Calculated properties

crystal	space group	theory	result	measured
hcp Dy	P63/mmc	rVV10	isotropic shear modulus 25.2 GPa; isotropic Young's modulus 63.1 GPa; isotropic Poisson's ratio 0.254; elastic constant C11 72.5 GPa; elastic constant C12 22.4 GPa; elastic constant C13 27.4 GPa	shear modulus = 24.7 GPa (α, hexagonal), Young's modulus = 63 GPa (293 K), Poisson's ratio = 0.238 (hcp), C11 = 74.66 GPa (α, hcp, single crystal, 298 K, adiabatic), C12 = 25.5 GPa (295 K, measured values compiled by Hearmon), C13 = 22.33 GPa (α, hcp, single crystal, 298 K, adiabatic)
B2 YMg	-	HSE06+D3	isotropic shear modulus 27.6 GPa; isotropic Young's modulus 69.2 GPa; isotropic Poisson's ratio 0.254; elastic constant C11 62.8 GPa; elastic constant C12 39.0 GPa; elastic constant C13 39.0 GPa	shear modulus = 26.8 GPa (Voigt average from measured stiffnesses), C11 = 53.3 GPa, C12 = 36.4 GPa
wurtzite AlN	P63mc	r2SCANh	isotropic shear modulus 135 GPa; isotropic Young's modulus 336 GPa; isotropic Poisson's ratio 0.240; elastic constant C11 417 GPa; elastic constant C12 142 GPa; elastic constant C13 109 GPa	shear modulus = 130 GPa (polycrystal, ultrasonic), Young's modulus = 330 GPa (commercial ceramic), Poisson's ratio = 0.238 (ceramic, hot pressed, 2 um grains, 1% voids), C11 = 411 GPa (wurtzite, single crystal, Brillouin scattering), C12 = 140 GPa (wurtzite, 300 K), C13 = 98.9 GPa (single crystal, 300 K)
Mg7Si4O14(OH)2	C2	revPBE	isotropic shear modulus 76.8 GPa; isotropic Young's modulus 189 GPa; isotropic Poisson's ratio 0.233	-